compound	symmetry	method	remark	result	experiment
rhombohedral ZnNi3FeRuO8	R3m	r2SCAN+U	-	maximum on-site magnetic moment 3.73 μ_B; saturation magnetisation μ_0M_s 0.00 T; energy of the lowest non-ferromagnetic order relative to the ferromagnetic state -144 meV per magnetic atom	-
monoclinic CsAgFeCrV2O9	P21/m	r2SCAN+U	the magnetic order is undecided	maximum on-site magnetic moment 3.94 μ_B; saturation magnetisation μ_0M_s 0.10 T; energy of the lowest non-ferromagnetic order relative to the ferromagnetic state -9 meV per magnetic atom	-
HoMnPS	P4/nmm	r2SCAN+rVV10	4f moments left out	maximum on-site magnetic moment 3.48 μ_B; saturation magnetisation μ_0M_s 0.00 T; absolute value of the spin polarization at EF 0.00 %; energy of the lowest non-ferromagnetic order relative to the ferromagnetic state -427 meV per magnetic atom	-
monoclinic CuTaF8	P21	r2SCAN+rVV10	-	maximum on-site magnetic moment 1.17 μ_B; saturation magnetisation μ_0M_s 0.00 T; energy of the lowest non-ferromagnetic order relative to the ferromagnetic state -106.9 meV per magnetic atom	-
orthorhombic Li2V(PO4)F2	Pna21	r2SCAN+U	the magnetic order is undecided	maximum on-site magnetic moment 1.50 μ_B; saturation magnetisation μ_0M_s 0.22 T; energy of the lowest non-ferromagnetic order relative to the ferromagnetic state 0.0 meV per magnetic atom	-
hexagonal CaLa3Mg5	P-6m2	r²SCAN	the magnetic order is undecided	maximum on-site magnetic moment 0.47 μ_B; saturation magnetisation μ_0M_s 0.02 T; absolute value of the spin polarization at EF 3 %; energy of the lowest non-ferromagnetic order relative to the ferromagnetic state 0.0 meV per magnetic atom	-
Ag2Ti(BF4)F7	P-4	r2SCAN+rVV10	-	maximum on-site magnetic moment 0.39 μ_B; saturation magnetisation μ_0M_s 0.00 T; energy of the lowest non-ferromagnetic order relative to the ferromagnetic state -35 meV per magnetic atom	-
rhombohedral Mn6Co3Sn7	R-3m	r²SCAN	-	maximum on-site magnetic moment 3.60 μ_B; saturation magnetisation μ_0M_s 0.00 T; absolute value of the spin polarization at EF 2 %; energy of the lowest non-ferromagnetic order relative to the ferromagnetic state -47 meV per magnetic atom	-
monoclinic SrLaFe3O7	P21	r2SCAN+U	-	maximum on-site magnetic moment 3.71 μ_B; saturation magnetisation μ_0M_s 0.00 T; energy of the lowest non-ferromagnetic order relative to the ferromagnetic state -165 meV per magnetic atom	-
orthorhombic CuAuCrO5	Pbcm	r2SCAN+U	the magnetic order is undecided	maximum on-site magnetic moment 0.87 μ_B; saturation magnetisation μ_0M_s 0.00 T; energy of the lowest non-ferromagnetic order relative to the ferromagnetic state -8 meV per magnetic atom	-
orthorhombic Zr5FeAu2	Fmmm	r²SCAN	-	maximum on-site magnetic moment 2.66 μ_B; saturation magnetisation μ_0M_s 0.00 T; absolute value of the spin polarization at EF 0.00 %; energy of the lowest non-ferromagnetic order relative to the ferromagnetic state -26 meV per magnetic atom	-
Mg3FeInN4	P-1	r²SCAN	-	maximum on-site magnetic moment 3.21 μ_B; saturation magnetisation μ_0M_s 0.00 T; energy of the lowest non-ferromagnetic order relative to the ferromagnetic state -597.2 meV per magnetic atom	-
monoclinic Ga2MoO5	C2/c	r²SCAN	the magnetic order is undecided	maximum on-site magnetic moment 1.14 μ_B; saturation magnetisation μ_0M_s 0.06 T; absolute value of the spin polarization at EF 8 %; energy of the lowest non-ferromagnetic order relative to the ferromagnetic state 0.0 meV per magnetic atom	-
trigonal Cu2Co3O5	P-3m1	r2SCAN+U	-	maximum on-site magnetic moment 2.32 μ_B; saturation magnetisation μ_0M_s 0.00 T; energy of the lowest non-ferromagnetic order relative to the ferromagnetic state -123 meV per magnetic atom	-
FeS	Cmc21	r2SCAN+rVV10	-	maximum on-site magnetic moment 3.17 μ_B; saturation magnetisation μ_0M_s 0.00 T; energy of the lowest non-ferromagnetic order relative to the ferromagnetic state -248 meV per magnetic atom	FeS (P-62c): ordered moment 3.21 μB (for Fe)
orthorhombic SrFeAsO	Imm2	r²SCAN	-	maximum on-site magnetic moment 3.62 μ_B; saturation magnetisation μ_0M_s 0.00 T; energy of the lowest non-ferromagnetic order relative to the ferromagnetic state -254 meV per magnetic atom	-
orthorhombic Co5SiP2	Amm2	r2SCAN+rVV10	-	maximum on-site magnetic moment 1.14 μ_B; saturation magnetisation μ_0M_s 0.00 T; absolute value of the spin polarization at EF 0.00 %; energy of the lowest non-ferromagnetic order relative to the ferromagnetic state -5 meV per magnetic atom	-
cubic lithium manganate(V) (Li3MnO4)	P-43m	r2SCAN+U	-	maximum on-site magnetic moment 1.56 μ_B; saturation magnetisation μ_0M_s 0.00 T; energy of the lowest non-ferromagnetic order relative to the ferromagnetic state -3 meV per magnetic atom	-
KVTe2	Cmcm	r²SCAN	the magnetic order is undecided	maximum on-site magnetic moment 2.16 μ_B; saturation magnetisation μ_0M_s 0.20 T; absolute value of the spin polarization at EF 77 %; energy of the lowest non-ferromagnetic order relative to the ferromagnetic state 0.0 meV per magnetic atom	-
PaNiAg4	F-43m	r²SCAN	the magnetic order is undecided	maximum on-site magnetic moment 0.45 μ_B; saturation magnetisation μ_0M_s 0.05 T; absolute value of the spin polarization at EF 18 %; energy of the lowest non-ferromagnetic order relative to the ferromagnetic state 2 meV per magnetic atom	-
monoclinic Cu2CoSbO5	C2/m	r2SCAN+U+rVV10	-	maximum on-site magnetic moment 2.55 μ_B; saturation magnetisation μ_0M_s 0.00 T; energy of the lowest non-ferromagnetic order relative to the ferromagnetic state -12 meV per magnetic atom	-
cubic V2TcO7	Pa-3	HSE06	-	maximum on-site magnetic moment 1.60 μ_B; saturation magnetisation μ_0M_s 0.00 T; energy of the lowest non-ferromagnetic order relative to the ferromagnetic state -40 meV per magnetic atom	-
hexagonal TiRu3O6	P6/mmm	r2SCAN+U	the magnetic order is undecided	maximum on-site magnetic moment 0.84 μ_B; saturation magnetisation μ_0M_s 0.00 T; absolute value of the spin polarization at EF 0.00 %; energy of the lowest non-ferromagnetic order relative to the ferromagnetic state -1 meV per magnetic atom	-
hexagonal chromium(III) telluride (Cr2Te3)	P63/mmc	r2SCAN+rVV10	-	maximum on-site magnetic moment 3.22 μ_B; saturation magnetisation μ_0M_s 0.56 T; absolute value of the spin polarization at EF 78 %; energy of the lowest non-ferromagnetic order relative to the ferromagnetic state 7.2 meV per magnetic atom	Cr2Te3 (P-31c): ordered moment 2.78 μB (for Cr, the largest of three Cr sites, by neutron scattering, on a single crystal), net moment 0.8 μB/atom (from magnetisation measurements)